First-principles data

Compound; Symmetry; System; Method; Remark; Result; observed
TiSnSe4; P2/m; -; LDA; -; E_form -0.7 eV per atom; -
Cu3Au-type Cu3Pt; -; -; PBE; -; E_form -0.1 eV per atom; formation enthalpy = -43.19 kJ/mol, or -0.1119 eV/atom (powder, direct synthesis calorimetry)
tetragonal ordered Mg0.5Zn0.5O; P-4m2; iron incorporated on the zinc sublattice (Fe_Zn), 1 in 8; revPBE; -; "calculated largest gap near EF 1.273 eV; calculated occupied-unoccupied gap 0.000 eV"; Mg0.5Zn0.5O (alloy): band gap = 4.5 eV (film, metastable solid solution)
monoclinic CdZn6O7; C2/m; nitrogen incorporated on the oxygen sublattice (N_O) (site 1 of 4), 14.3% N; PBE0+D4; doubtful; "cell spin magnetic moment 0.440 μB; maximum atom-resolved spin moment 0.228 μB"; -
B2 PdCu(110) slab; Pm-3m; 18.8 Å film; PBE; doubtful; DOS near EF (about ±0.2 eV) 0.629 states/eV per atom; -
orthorhombic Zr3RuW2Si3(010) slab; Amm2; 18.3 Å film; PBE; -; vacuum work function 3.9 eV; -
alpha-GeTe(11-20) slab; R3m; 10.4 Å film; PBE; -; VBM depth below vacuum 4.6 eV; -
TaP; P-6m2; -; LDA; -; "DOS near EF (about ±0.2 eV) 0.150 states/eV per atom; average band velocity magnitude at EF 4.001 10⁵ m/s"; -
Cu2As; P4/nmm; -; MACE-MPA-0 (machine-learned potential); -; volume per atom 14 Å³ per atom; volume = 14.21 Å³/atom (diffraction)
L10 NiPt(110) slab; -; 5.8 Å film; PBE; -; "average distance from each atom to its closest neighbor 2.598 Å; slab thickness between the outermost nuclei 3.774 Å; closest atom–atom distance 2.579 Å"; -
monoclinic HfO2; P2_1/c; -; SevenNet-l3i5+D3(BJ) (machine-learned potential); -; E_form -3.6 eV per atom; formation enthalpy = -1140 kJ/mol (monoclinic, 298 K)
orthorhombic ordered Hf0.5Zr0.5O2; Cmmm; neutral oxygen monovacancy (V_O) (next to 2 Hf and 1 Zr), 24-atom cell; PBE; -; "average outward breathing displacement of the defect's nearest neighbours -0.014 Å; maximum atomic displacement in the host lattice 0.084 Å"; -
TiSiC2; P3m1; Al substituting for Si (site 4 of 4), 1 in 12; r2SCAN; -; "calculated largest gap near EF 0.569 eV; calculated occupied-unoccupied gap 0.000 eV"; -
zircon-type LuPO4; I41/amd; (110) surface, 9.6 Å film; PBE+D3; -; VBM depth below vacuum 7.3 eV; -
monoclinic LiPSe2; Cc; under +2.4% of biaxial strain in the (100) plane (on the ordered crystal's own axes); PBE; -; "lattice constant a 12.27 Å; cell length b 5.703 Å; unit-cell parameter c 5.667 Å"; -
tetragonal PtNiCuAl3; P4mm; neutral nickel-on-copper antisite (Ni_Cu), 24-atom cell; MS2; -; DOS near EF (about ±0.4 eV) 0.301 states/eV per atom; -